W2S3Te (P3m1) / DFT-r2SCAN (remark: doubtful: it includes the strain energy of another functional's geometry) / formation energy: -0.63 eV per atom
TlCu2Br3 (Cmcm) / DFT-r2SCAN / formation energy: -0.66 eV per atom
TiSi5C6 (P3m1) / DFT-PBEsol (remark: doubtful: it includes the strain energy of another functional's geometry) / formation energy: -0.20 eV per atom
NiCaBO4 (Ccc2) / PBE+U / formation energy: -2.35 eV per atom
Sn3MgO4 (Amm2) / revTPSS (remark: doubtful: it includes the strain energy of another functional's geometry) / formation energy: -1.58 eV per atom
CSiO4 (I-4) / DFT (LDA) (remark: doubtful: it includes the strain energy of another functional's geometry) / formation energy: -2.12 eV per atom
AlGaTi2 (Cmmm) / DFT-PBEsol / formation energy: -0.47 eV per atom
Pt4SiGe5 (Imm2) / DFT-PBE / formation energy: -0.01 eV per atom
AlYLa2O6 (C2/m) / MACE-MPA-0 (machine-learned potential) / formation energy: -3.47 eV per atom
Sn2CTe6 (C222) / DFT-PBEsol / formation energy: 0.51 eV per atom
Zn3GeO4 (Cm) / DFT (LDA) (remark: doubtful: it includes the strain energy of another functional's geometry) / formation energy: -1.38 eV per atom
TaSiC2 (P3m1) / rSCAN (remark: doubtful: it includes the strain energy of another functional's geometry) / formation energy: 0.00 eV per atom
GaInYN3 (Imm2) / DFT-PBE (remark: doubtful: it includes the strain energy of another functional's geometry) / formation energy: -0.57 eV per atom
Heusler FeCo2Ge (Fm-3m) / DFT-PBE / formation energy: -0.14 eV per atom [experiment: formation enthalpy = -46.39 kJ/mol (powder, 298 K, high-temperature direct synthesis calorimetry)]
SnNbPb2O6 (I4mm) / DFT-PBEsol / formation energy: -1.76 eV per atom
Mn2SeTe (P3m1) / DFT (LDA) (remark: not the ground state; doubtful: it includes the strain energy of another functional's geometry) / formation energy: 0.35 eV per atom
ZrHfSr2O6 (Fm-3m) / DFT-r2SCAN / formation energy: -3.66 eV per atom
ZnAlInO4 (R3m) / SCAN (remark: doubtful: it includes the strain energy of another functional's geometry) / formation energy: -2.33 eV per atom
K2PdCl4 (P4/mmm) / DFT-r2SCAN / formation energy: -1.62 eV per atom [experiment: formation enthalpy = -1095 kJ/mol (298 K)]
Ni2Nb8SiSb (P422) / RPBE (remark: doubtful: it includes the strain energy of another functional's geometry) / formation energy: -0.18 eV per atom
Ba2SbTaO6 (R-3) / MACE-MPA-0 (machine-learned potential) / formation energy: -2.67 eV per atom
LiCdAuSn (F-43m) / DFT-PBEsol / formation energy: -0.29 eV per atom
SnWSe4, nanosheet / DFT-PBE (remark: doubtful: it includes the strain energy of another functional's geometry) / formation energy: -0.26 eV per atom
VHfCN (R3m) / DFT-PBEsol / formation energy: -1.15 eV per atom
NbWO5 (I4mm) / DFT-PBEsol / formation energy: -2.26 eV per atom
SnGe7 (Pmm2) / r2SCAN+SOC (remark: doubtful: it includes the strain energy of another functional's geometry) / formation energy: 0.04 eV per atom
Ge3Si (R3m) / SevenNet-0 (machine-learned potential) / formation energy: -0.01 eV per atom
PdNd2O4 (I4/mmm) / r2SCAN+rVV10 (remark: doubtful: it includes the strain energy of another functional's geometry) / formation energy: -2.27 eV per atom
WMn3O6 (P-1) / PBE+U / formation energy: -2.14 eV per atom
Al3NiIrRu (P4mm) / DFT-PBE / formation energy: -0.79 eV per atom
NaFe2AgF7 (Imma) / PBE+U / formation energy: -2.46 eV per atom
Li2NbSe2 (Fmm2) / AM05 (remark: doubtful: it includes the strain energy of another functional's geometry) / formation energy: -0.62 eV per atom